First-principles data

We ran GGA-PBE on tetragonal La3Si2 [P4/mbm] and found that its volume per atom is 27.9 Å³ per atom. When LiAlO2 [P41212] (-0.8% biaxial strain in the (001) plane) is calculated with GGA-PBEsol, the volume per atom is 10.4 Å³ per atom. In the lab, unstrained LiAlO2 (P41212) shows a volume of 10.52 Å³/atom (diffraction). We ran GGA-PBE on Ga7P2As5 [R3m] and found that its volume per atom is 22.9 Å³ per atom. We ran CHGNet 0.3.0 (machine-learned potential) on Sc3In2Ga3 [P-6m2] and found that its volume per atom is 21.1 Å³ per atom. When trigonal BaZnO2 (barium zincate) [P3_121] (+1.5% biaxial strain in the (0001) plane) is calculated with GGA-PBE, the volume per atom is 17.8 Å³ per atom. In experiments on unstrained BaZnO2 (P3121), the volume is 16.84 Å³/atom (diffraction). We ran GGA-PBEsol on cubic ordered AlSb0.75P0.25 [P-43m] and found that its volume per atom is 26.7 Å³ per atom. We ran GGA-PBEsol on tetragonal Ca4BiSbO [I4mm] and found that its volume per atom is 25.4 Å³ per atom. When Al6N3PAs2 [Cm] (-4.5% uniaxial strain along [001]) is calculated with revPBE+D3(BJ), the volume per atom is 14.5 Å³ per atom. We ran GFN1-xTB (tight binding) on rhombohedral ordered Ga0.2Al0.8As0.8Sb0.2 [R3m] and found that its volume per atom is 22.9 Å³ per atom. When rhombohedral InAlSe3 [R32] is calculated with SevenNet-l3i5 (machine-learned potential), the volume per atom is 23.9 Å³ per atom. When cubic AgCuNiSn [F-43m] is calculated with GGA-PBE, the volume per atom is 15.7 Å³ per atom. When tetragonal SrPd2Si2 [I4/mmm] is calculated with rev-vdW-DF2, the volume per atom is 18.6 Å³ per atom. When PbCd2Se3 [P-3m1] is calculated with PET-MAD-S 1.6 (machine-learned potential), the volume per atom is 25.0 Å³ per atom. When monoclinic PtIr2NiSi4 [Pm] is calculated with GGA-PBE, the volume per atom is 14.3 Å³ per atom. We ran GGA-PBE on monoclinic ordered AlAs0.25P0.25Sb0.5 [Pm] (at 3 GPa) and found that its volume per atom is 24.7 Å³ per atom. We ran GGA-PBEsol on rhombohedral ordered In0.4Ga0.2Al0.4P [R3m] (+1% biaxial strain in the (10-10) plane) and found that its volume per atom is 22.6 Å³ per atom.